DFT results

compound & symmetry & system & method & volume [Å^3/atom] & observed \\
\hline
Co3CuAl4 & No. 156 & - & r2SCAN+rVV10 & 13 & - \\
Na2AgBiS4 & No. 85 & P-4 chemical order, 33% hetero-pairs & PET-OMAD-S (machine-learned potential) & 22 & - \\
SeBr3 & Cm & at 2 GPa & r2SCAN+D3(BJ) & 28 & - \\
KScSe2 & No. 156 & - & PBEsol+U & 28 & - \\
tetrachlorogermane & No. 121 & under 6 GPa pressure & r2SCAN+D3(BJ) & 22 & GeCl4 (P21/c) at ambient pressure: volume 29.76 Å³/atom (193 K, diffraction) \\
YCuO3 & No. 167 & +0.8% isotropic strain within the (0001) plane & HSE12s & 11 & - \\
CrPd & No. 123 & - & DFT-PBEsol & 13 & - \\
CaLa2O4 & No. 63 & - & DFT-HSE06 & 17 & - \\
LaCr2Si2 & No. 139 & +0.8% uniaxial deformation along [110] & DFT-PBEsol & 17 & - \\
hcp elemental tantalum & - & - & DFT-r2SCAN & 19 & Ta (P-421m): volume 18.41 Å³/atom (diffraction) \\
ordered Mg0.5Zn0.5Pt3 & No. 225 & - & HISS & 15 & - \\
Pt3Ni3Mg2 & No. 47 & - & SevenNet-0 (machine-learned potential) & 14 & - \\
Ag5Li3 & No. 123 & - & WC & 17 & - \\
BaCuTe2 & No. 129 & +1% isotropic strain within the (001) plane & DFT-r2SCAN & 31 & - \\
PuRh3 & No. 221 & +3.6% isotropic strain within the (111) plane & SG4 & 16 & unstrained PuRh3 (Pm-3m): volume 16.51 Å³/atom (diffraction) \\
ordered Cd0.2Mg0.8Se0.6Te0.4 & No. 8 & - & DFT-r2SCAN & 29 & - \\
AuNi2InSb & No. 156 & - & DFT-HSE06 & 17 & - \\
AgPd3Au2Sn8 & No. 6 & - & PET-OMat-S (machine-learned potential) & 23 & - \\
rock-salt InSb & Fm-3m & at 1 GPa & WC & 27 & InSb (F-43m) at ambient pressure: volume 33.98 Å³/atom (diffraction) \\
Cd2HgSeTe2 & No. 44 & - & DFT-r2SCAN & 27 & - \\
D019 Ti3In & - & - & DFT-PBEsol & 17 & - \\
Hf5IrGa2 & No. 139 & - & DFT-HSE06 & 19 & - \\
Hf5Mo2 & No. 139 & - & DFT-PBEsol & 20 & - \\
Fe3CoMnNi & No. 99 & -1.6% isotropic strain within the (001) plane & DFT-PBEsol & 11 & - \\
TiFeCoSi & No. 93 & - & DFT-PBEsol & 11 & - \\
C8H12S4 & No. 2 & under 3 GPa pressure & HSE06+D3 & 9 & - \\
Nb4W2CoNi & No. 166 & -1% isotropic strain within the (0001) plane & DFT-r2SCAN & 16 & - \\
ordered CaMg0.5Hg0.5P2 & No. 119 & - & DFT-PBEsol & 20 & - \\
LaFeSe3 & No. 62 & AFM, alternating (001) planes & DFT-PBEsol & 22 & - \\
HgGaC4N4S4 & I-4 & - & DFT-PBEsol & 22 & - \\
HfTaTeSSe2 & Pm & -1.2% biaxial strain in the (001) plane & r2SCAN+rVV10 & 24 & - \\
V3PtB4 & No. 47 & -3% isotropic strain within the (001) plane & DFT-r2SCAN & 9 & - \\